Compound  Space group  Method  Result  experiment
half-Heusler TiIrAs  F-43m  r²SCAN  Hill shear modulus 69.69 GPa; Young's modulus (Voigt–Reuss–Hill average) 185.8 GPa; c11 255.0 GPa; c12 150.9 GPa; c44 84.73 GPa; Hill-averaged Poisson ratio 0.333  -
TiCu3AgAl  Amm2  PET-MAD-S 1.6 (machine-learned potential)  Hill shear modulus 43.80 GPa; Young's modulus (Voigt–Reuss–Hill average) 118.0 GPa; highest Gamma-point phonon wavenumber of the calculated cell 309.6 1/cm; energy of mixing ΔE_mix (reference states: TiCu₄Al and TiAg₄Al, both in space group Cmmm) 47.96 meV atom⁻¹; Hill-averaged Poisson ratio 0.347; isotropic aggregate V_P 4.976 km s⁻¹  -
Ba3Sc4O9  R-3m  MACE-MPA-0+D3(BJ) (machine-learned potential)  Hill shear modulus 67.16 GPa; Young's modulus (Voigt–Reuss–Hill average) 171.0 GPa; c11 240.5 GPa; c12 80.67 GPa; c13 53.81 GPa; c33 273.2 GPa  -
Hf2PtSe4TeS  Cm  PET-OMat-S+D3(BJ) (machine-learned potential)  Hill shear modulus 22.64 GPa; Young's modulus (Voigt–Reuss–Hill average) 56.28 GPa; highest Gamma-point phonon wavenumber of the calculated cell 314.1 1/cm; Hill-averaged Poisson ratio 0.243  -
PtTeS₄  P1̄, No. 2  r²SCAN+rVV10  Hill shear modulus 19.33 GPa; Young's modulus (Voigt–Reuss–Hill average) 49.51 GPa; Hill-averaged Poisson ratio 0.280  -
LuInSc2Tl4Se8  C2/m  PET-OMat-S (machine-learned potential)  Hill shear modulus 21.55 GPa; Young's modulus (Voigt–Reuss–Hill average) 55.06 GPa; highest Gamma-point phonon wavenumber of the calculated cell 218.8 1/cm; energy of mixing ΔE_mix (reference states: LuScTl₂Se₄ and InScTl₂Se₄, both in space group P2/m) 5.228 meV atom⁻¹; Hill-averaged Poisson ratio 0.278; isotropic aggregate V_P 3.189 km s⁻¹  -
Al₃NiPt₂Hf₃  P6̄2m, No. 189  MACE-MPA-0 (machine-learned potential)  Hill shear modulus 55.50 GPa; Young's modulus (Voigt–Reuss–Hill average) 149.5 GPa; c11 234.4 GPa; c12 109.0 GPa; c13 150.8 GPa; c33 179.4 GPa  -
TlLi₂Cl₃  Immm, No. 71  PET-OMat-S (machine-learned potential)  Hill shear modulus 10.89 GPa; Young's modulus (Voigt–Reuss–Hill average) 28.40 GPa; Hill-averaged Poisson ratio 0.305; isotropic aggregate V_P 3.160 km s⁻¹; v_t (polycrystal) 1.675 km s⁻¹; elastic Debye temperature θ_D 195.6 K  -
Ru5Ni2Al7  P4/mmm  PET-OMat-S (machine-learned potential)  Hill shear modulus 96.36 GPa; Young's modulus (Voigt–Reuss–Hill average) 245.4 GPa; c11 272.3 GPa; c12 136.0 GPa; c13 128.6 GPa; c33 293.8 GPa  -
NiCoFe  Pnma, No. 62  MEAM (force field)  Hill shear modulus 74.66 GPa; Young's modulus (Voigt–Reuss–Hill average) 198.7 GPa; Hill-averaged Poisson ratio 0.331; isotropic aggregate V_P 5.914 km s⁻¹; v_t (polycrystal) 2.974 km s⁻¹; elastic Debye temperature θ_D 441.5 K  NiCoFe (alloy, Fm-3m): shear modulus 65 GPa (isotropic average from single-crystal sound velocities), Poisson's ratio 0.34 (isotropic average from single-crystal sound velocities); NiCoFe (Fm-3m): Young's modulus 162 GPa (polycrystal)
Ga₅N₂PAs₂  R3m, No. 160  GGA-PBEsol  Hill shear modulus 43.46 GPa; Young's modulus (Voigt–Reuss–Hill average) 112.7 GPa; c11 144.1 GPa; c12 68.20 GPa; c13 52.92 GPa; c33 200.7 GPa  -
SnIn₂Ni₆Sb  P6̄m2, No. 187  PET-OMat-S (machine-learned potential)  Hill shear modulus 46.26 GPa; Young's modulus (Voigt–Reuss–Hill average) 123.2 GPa; c11 198.5 GPa; c12 130.3 GPa; c13 57.78 GPa; c33 215.9 GPa  -
Cu₄AgNi  P3̄m1, No. 164  EAM (force field)  Hill shear modulus 29.21 GPa; Young's modulus (Voigt–Reuss–Hill average) 80.92 GPa; c11 159.4 GPa; c12 91.69 GPa; c13 84.46 GPa; c33 229.8 GPa  -
Zn₃HgSTe₃  P3m1, No. 156  Stillinger-Weber (force field)  Hill shear modulus 22.00 GPa; Young's modulus (Voigt–Reuss–Hill average) 59.18 GPa; c11 95.03 GPa; c12 52.06 GPa; c13 45.01 GPa; c33 97.51 GPa  -
ordered Hf₀.₅Zr₀.₅Au  P4mm, No. 99  PET-OMat-S (machine-learned potential)  Hill shear modulus 62.86 GPa; Young's modulus (Voigt–Reuss–Hill average) 162.9 GPa; c11 182.6 GPa; c12 118.9 GPa; c13 99.49 GPa; c33 195.2 GPa  -
Mn2Co4Au2N  I4/mmm  SevenNet-l3i5 (machine-learned potential)  Hill shear modulus 31.99 GPa; Young's modulus (Voigt–Reuss–Hill average) 89.07 GPa; c11 205.3 GPa; c12 87.78 GPa; c13 121.2 GPa; c33 170.3 GPa  -